[B3PW91] potassium indium selenide (KInSe2) (P-4m2, #115): computed bandgap = 2.03 eV [expt.: KInSe2 (C2/c): optical gap = 2.71 eV (at an unstated temperature, from a Tauc plot of absorption, on a film)]
[DFT-PBE] Ba7V2Al11 intermetallic (P-3m1, #164): maximum atom-resolved spin moment = 2.500 μ_B
[AM05] barium titanium tin oxide (Ba2TiSnO6) (Fm-3m, #225): atomic volume = 13.5 Å³ per atom
[DFT (LDA)] strontium cobalt vanadium oxide (Sr2CoVO6) (P4/mmm, #123): density of states N(E) averaged over approximately EF ± 0.2 eV = 0.433 states/eV per atom, spin polarization near the Fermi level = -59.85 %, maximum atom-resolved spin moment = 1.488 μ_B
[revPBE+SOC] strontium magnesium tungstate (Sr2MgWO6) (I4/m, #87) (remark: doubtful): harmonic mean of the directional hole effective masses = 2.035 m₀
[HSE06@PBE] SnGe2SiO8 (Cmm2), -1% biaxial strain in the (001) plane: computed bandgap = 3.32 eV
[SevenNet-l3i5 (machine-learned potential)] B31 nickel monosilicide, -1.2% biaxial strain in the (001) plane: atomic volume = 12.1 Å³ per atom [expt.: unstrained NiSi (Pnma): volume = 12.10 Å³/atom (diffraction)]
[SevenNet-l3i5 (machine-learned potential)] cubic lead hafnate (Pm-3m, #221), started as Pm-3m: atomic volume = 14.4 Å³ per atom [expt.: PbHfO3 (Pbam): volume = 14.12 Å³/atom (diffraction)]
[MACE-MPA-0 (machine-learned potential)] aluminum indium oxide (AlInO3) (R-3c, #167), +2% biaxial strain in the (0001) plane, other dimensions held: E(ε) − E(0) = 12.64 meV/atom, average in-plane stress (tensile positive) = 9.431 GPa
[HSE06@PBE] α-silicon nitride (P31c, #159), -2.4% biaxial strain in the (10-10) plane: computed bandgap = 5.83 eV [expt.: unstrained Si3N4 (P31c): optical gap = 5.6 eV (powder, diffuse reflectance edge)]
[DFT-PBEsol] Y2SiWO8 (I-4, #82), +0.5% uniaxial strain along [001]: me* = 2.05 m₀
[WC] Zn3PBi (Pmm2, #25): density of states N(E) averaged over approximately EF ± 0.2 eV = 0.249 states/eV per atom
[r2SCAN+rVV10] tin(II) sulfide (SnS) (P63mc, #186), on the lattice of PbS: softest optical mode frequency at q = 0 (negative if unstable) = 38.26 cm⁻¹
[SevenNet-0 (machine-learned potential)] MnCdSSe (R3m, #160), -2% biaxial strain in the (0001) plane: E(ε) − E(0) = 6.416 meV/atom, average in-plane stress (tensile positive) = -2.482 GPa
[PBE+SOC] MgPd3 intermetallic (Pm-3m, #221), on the lattice of MgAg3 (remark: doubtful): mean Fermi velocity ⟨vF⟩ = 2.820 10⁵ m/s
[MACE-MPA-0 (machine-learned potential)] GeZrO4 (P-4m2, #115) (remark: without LO-TO splitting): maximum zone-center phonon frequency (no LO-TO splitting) = 670 cm⁻¹ [expt.: GeZrO4 (I41/a): highest zone-centre phonon = 802 cm⁻¹ (powder, Raman spectroscopy)]